Al2AsSb in R3m, -4.5% uniaxial strain along [0001] / MACE-MPA-0 (machine-learned potential) / volume 25.8 Å³ per atom
Sr2TiSnO6 (strontium titanium tin oxide) in I4/m, No. 87, +0.8% uniaxial strain along [100] / GGA-PBEsol / volume 12.5 Å³ per atom
Mn2PtNi intermetallic in Pmmm, No. 47 / PET-OMat-S (machine-learned potential) / volume 13.6 Å³ per atom
CdGeO3 in R-3c, No. 167, -1% biaxial strain in the (0001) plane / MACE-MPA-0 (machine-learned potential) / volume 10.6 Å³ per atom; vs measured: unstrained CdGeO3 (C2/c): volume 13.41 Å³/atom (diffraction)
Sc4GeAlC2 in P-6m2, No. 187 / PET-OMat-S (machine-learned potential) / volume 17.3 Å³ per atom
Fe2CoNi intermetallic in Pmmm, No. 47, +2% biaxial strain in the (001) plane / PET-OMat-S (machine-learned potential) / volume 11.2 Å³ per atom
ordered Ge1.5Si1.5N4 in C2, No. 5 / DFT-LDA / volume 10.2 Å³ per atom
Ag4PdNiSn2 intermetallic in Pm, No. 6, -2% biaxial strain in the (001) plane / MACE-MPA-0 (machine-learned potential) / volume 17.6 Å³ per atom
ZnS in P3m1 / r2SCAN meta-GGA / volume 19.5 Å³ per atom; vs measured: ZnS (10-layer polytype, P63mc): volume 19.76 Å³/atom (diffraction)
VCoSi (vanadium cobalt silicide) in F-43m, No. 216, +1% uniaxial strain along [001] / PET-OMat-S+D3(BJ) (machine-learned potential) / volume 12.9 Å³ per atom; vs measured: unstrained VCoSi (Pnma): volume 12.23 Å³/atom (293 K, diffraction)
SnSi2O6 in C222, No. 21 / rigid-ion Morse (force field) / volume 16.8 Å³ per atom
AlPO4 in P2_1, No. 4, +3% biaxial strain in the (010) plane / MACE-MPA-0 (machine-learned potential) / volume 17.4 Å³ per atom; vs measured: unstrained AlPO4 (P3121): volume 12.89 Å³/atom (diffraction)
CeRu2Si2 (cerium ruthenium silicide) in I4/mmm, No. 139, -0.5% biaxial strain in the (001) plane / r2SCAN meta-GGA / volume 16.8 Å³ per atom; vs measured: unstrained CeRu2Si2 (I4/mmm): volume 17.15 Å³/atom (diffraction)
LiPd intermetallic in R-3m, No. 166 / SevenNet-l3i5 (machine-learned potential) / volume 14.2 Å³ per atom; vs measured: LiPd (P-6m2): volume 13.76 Å³/atom (diffraction)
ordered In0.2Ga0.8P in R3m, No. 160, at 1 GPa / GGA-PBEsol / volume 20.9 Å³ per atom
YBaPI2 in P-6m2, No. 187, at 6 GPa / r²SCAN+rVV10 / volume 37.0 Å³ per atom